Computed values

As8 Sr3 Te3 in P2_1/m was studied in HSE06, where its computed VBM–CBM gap equals 0.98 eV. Within r²SCAN, the (101) face of ScNi4Ge2 (scandium nickel germanide) in P4_2/mnm (spin-restricted) is found to have an E_vac − EF of 3.83 eV. PdCdSb (palladium cadmium antimonide) in F-43m was studied in r²SCAN, where its shear modulus equals 24 GPa and its Young's modulus equals 66 GPa. Within the study of adsorption in the RPA (on RPBE's orbitals and structures), the (10-1) face of Sc2ZrMoN4 (scandium zirconium molybdenum nitride) in P2/c (sites: 2) is found to have a RPA site-preference energy of CO (top minus best other site) of -0.63 eV. Cd3ZnO4 (cadmium zinc oxide) in Pmn2_1 was studied in HSE06, where its computed Eg^dir equals 0.78 eV and its computed band gap in the presence of spin-orbit coupling equals 0.77 eV. Experimentally, Cd3ZnO4 (alloy, Fm-3m) has an optical gap of 2.8 eV. Li17In21O40 (lithium indium oxide) in P1 was studied in r²SCAN, where its shear modulus equals 58 GPa and its Young's modulus equals 148 GPa. Within r²SCAN+rVV10, the (3-1-24) face of NaPb12MoS14 (sodium lead molybdenum sulfide) in R-3 is found to have an ionisation energy of 4.10 eV. the Ni-Sn compound NiSn in P6_3/mmc was studied in r²SCAN, where its spin polarization of the current (negative for minority spin) equals 0.00 %, its smallest principal value of the plasma frequency tensor equals 5.12 eV, its maximum plasma frequency over all directions equals 7.77 eV, its resistivity–mean free path product equals 8.7 10⁻¹⁶ Ω m², its (ρλ)_min (best transport axis) equals 7.1 10⁻¹⁶ Ω m² and its resistivity times electron mean free path along the axis where the product is largest equals 15.6 10⁻¹⁶ Ω m².